Simulation summary

Compound  Symmetry  Case  Method  Remark  Result  measured
YCo₂Ge₂  I4/mmm  +3% biaxial strain in (001), no Poisson relaxation  BEEF-vdW  -  lowest optical phonon frequency at Γ (imaginary shown as negative) 120.0 1/cm  -
CdInPS  R3m  -  r2SCAN0  -  calculated direct gap Eg,dir 2.547 eV  -
PbMg₃SeTe₃  P3m1  -  DFT (LDA)  without LO-TO splitting  highest phonon wavenumber at q = 0 (without LO–TO splitting) 299 1/cm  -
La₂ScInN  P4/mmm  -  PET-OMat-S (machine-learned potential)  -  Γ-point frequency of the computational cell's topmost phonon branch 328.3 1/cm  -
KNaMg₂Si₄O₁₀F₂  C2/m  under uniaxial strain of -4.5% in the [100] direction, other dimensions fixed  HSEsol  -  calculated band gap Eg 7.31 eV  -
Mg₆La₄CuAg  Fmm2  -  DFT (LDA)  doubtful: it includes the strain energy of another functional's geometry  formation energy from the elements -0.06 eV per atom  -
Al₂S₃  R3̄c  P = 4 GPa  DFT-PBEsol  without LO-TO splitting  highest phonon wavenumber at q = 0 (without LO–TO splitting) 440 1/cm  -
AgTeO  P1  -3% biaxial strain in the (001) plane, other dimensions held  HSE12  -  calculated band gap Eg 1.09 eV  -
Y2Co4AlGa3  Amm2  on the lattice of Y2Rh4AlGa3  HSEsol  -  calculated band gap Eg 0.00 eV  -
MgHgTe2  I-42d  -  EV93  -  hole effective mass mh* harmonically averaged over directions 0.288 mₑ  -
BTaO₄  F4̄3m  -  WC  -  volume per atom 18.4 Å^3/atom  BTaO4 (I41/amd): volume = 8.82 Å³/atom (diffraction)
Ge₂Sb₂S₂Te₃  R3m  -  OFR2  -  conduction-band effective mass 0.26 mₑ  -
Y₂ZrIr₃  P3̄m1  -  BLYP  -  calculated band gap Eg 0.00 eV  -
Rb2Sb2STeSe2  P1  -  r2SCAN+D3(BJ)  -  conduction-band effective mass 0.50 mₑ  -
MgPt₅P  P4/mmm  -  hybrid DFT (HSE06)  -  formation energy from the elements -0.75 eV per atom  -
Sc₆AlGaSi₄  C2/m  (001) plane strained biaxially by +0.8%  DFT (r2SCAN)  without LO-TO splitting  highest phonon wavenumber at q = 0 (without LO–TO splitting) 384 1/cm  -
Au3Cu  Pm-3m  -  PET-MAD-S 1.6 (machine-learned potential)  -  volume per atom 16.3 Å^3/atom  volume = 15.58 Å³/atom (diffraction)
Y₂SeH₄  R3̄m  -  WC  -  conduction-band effective mass 0.53 mₑ  -
YAg₂Si₂  Fmmm  -  hybrid DFT (HSE06)  -  volume per atom 18.4 Å^3/atom  -
Sc₃ZnAl₂  P4/mmm  (110) plane strained biaxially by +1.5%  hybrid DFT (HSE06)  -  density of states N(E) averaged over approximately EF ± 0.2 eV 0.407 states/eV per atom; strain energy per atom 4.993 meV/atom; average in-plane stress (tensile positive) 2.755 GPa  -
As₃S₃O₂  I4/mmm  -  DFT (LDA)  doubtful: it includes the strain energy of another functional's geometry  formation energy from the elements -0.57 eV per atom  -
Sn₃NO₄F₃  R3  P = 10 GPa  DFT-PBEsol  -  volume per atom 13.0 Å^3/atom  -
Ti2Nb  I4/mmm  -  PET-MAD-S 1.6 (machine-learned potential)  -  formation energy from the elements 0.10 eV per atom  -
scheelite-type BaMoO₄  -  under uniaxial strain of +2.4% in the [100] direction, other dimensions fixed  DD-r2SCANH  -  calculated direct gap Eg,dir 7.043 eV  unstrained BaMoO4 (scheelite, I41/a): optical gap = 4.47 eV (powder, ball-milled 30 min at 850 rpm, crystallite size 27 nm, UV-Vis absorption)